Calculated properties

Calculations on wurtzite BN with HSE06@PBE yield a calculated band gap of 6.59 eV. Measurements on BN (phase not stated) find a band gap of 6.4 eV (300 K, indirect).
Calculations on Se2Ti (space group Pbcn, #60) with AM05 (remark: doubtful: it includes the strain energy of another functional's geometry) yield a formation energy of -0.99 eV/atom.
Calculations on galena (PbS) (space group Fm-3m, #225) ((111) in-plane biaxial strain of -1.5%) with PW91 yield an energy relative to the unstrained cell of 3.217 meV/atom and a mean in-plane stress, positive in tension of -1.252 GPa.
With LDA, we obtain for RbLaS2 (space group R-3m) a calculated band gap of 2.37 eV. Experimentally, RbLaS2 (R-3m) has a band gap of 3.84 eV (doped, band edge in photoluminescence excitation).